DFT results

K4IClBr2 (I-4, #82), +0.75% biaxial strain in the (001) plane / DFT (LDA) / calculated Eg: 3.65 eV
bismuth orthoniobate (I41/a, #88) / DFT-PBEsol / calculated Eg: 2.80 eV; vs observed: BiNbO4 (Pnna): band gap 3.08 eV (powder, diffuse reflectance)
chalcopyrite zinc silicon diarsenide, at 2 GPa / PBEsol+D3 / calculated Eg: 0.93 eV; vs observed: ZnSiAs2 (chalcopyrite, I-42d) at ambient pressure: band gap 1.7 eV (298 K)
HfTe2 (P63mc), at 4.5 GPa / DFT (r2SCAN) / calculated Eg: 0.00 eV